[DFT (PBE)] NaMo3S3 (space group P63/m, no. 176), (0001) slab, 8.9 Å thick: electron affinity = 4.27 eV
[DFT (PBEsol)] MgCd4Se2Te3 (space group I-4m2), (100) surface, 6.7 Å film: electron affinity = 3.89 eV
[DFT (PBE)] caesium lead bromide (space group I4/mcm, no. 140), (100) slab, 8.3 Å thick: electron affinity = 3.49 eV
[DFT-LDA] rock-salt SrSe (space group Fm-3m), (110) surface, 15.4 Å film: electron affinity = 2.67 eV; vs experimental value: SrSe (Fm-3m): electron affinity = 1.77 eV (temperature dependence of conductivity and thermionic emission)
[PBE+D3(BJ)] In2BAs3 (space group P3m1, no. 156), (11-20) slab, 4.1 Å thick: electron affinity = 3.81 eV
[DFT-LDA] ordered ZnSe0.5Te0.5 (space group P3m1, no. 156), (11-20) slab, 8.2 Å thick: electron affinity = 3.75 eV
[DFT (PBE)] cinnabar HgTe (space group P3121), (10-10) surface, 6.8 Å film: electron affinity = 4.20 eV; vs experimental value: HgTe (F-43m): electron affinity = 5.5 eV
[r2SCAN meta-GGA] r-boron nitride, 2D sheet, 1 ML: electron affinity = 0.81 eV; vs experimental value: BN (cubic, F-43m): electron affinity = -0.3 eV